Ir₅Re (space group Cmmm), +3% biaxial strain in the (001) plane, other dimensions held by HSEsol -> calculated energy gap 0.00 eV
ZnCd₅Se₄Te₂ (space group Cm) by CAM-B3LYP -> calculated energy gap 3.66 eV
tetragonal scheelite BiVO4 (space group I41/a), +3% biaxial strain in the (110) plane by rev-vdW-DF2 -> calculated energy gap 2.32 eV
BClBrI (space group P2₁/m), at 1 GPa by HSE06+D3 -> calculated energy gap 4.29 eV
Nb₂LiKO₆ (space group R3) by HSE06 (remark: doubtful) -> calculated energy gap 4.11 eV
Mg2Sc6CO (space group Fm-3m) by HSE06 -> calculated energy gap 0.00 eV
Zn₂MgO₃ (space group Imm2) by r²SCAN -> calculated energy gap 1.99 eV; vs expt.: Zn2MgO3 (alloy, P63mc): band gap = 3.99 eV (film, optical transmission)
TlInCl4Br2 (space group P1) by B1WC -> calculated energy gap 3.23 eV
Cs2NaWF6 (space group Fm-3m) by LDA -> calculated energy gap 0.00 eV
CdCu₂Cl₄ (space group P4̄2m) by r²SCAN+D3(BJ) -> calculated energy gap 1.12 eV
Hf2NbSe6 (space group R-3) by LDA (VWN) -> calculated energy gap 0.00 eV
PtNiCoAl3 (space group P4mm) by HSE06 -> calculated energy gap 0.00 eV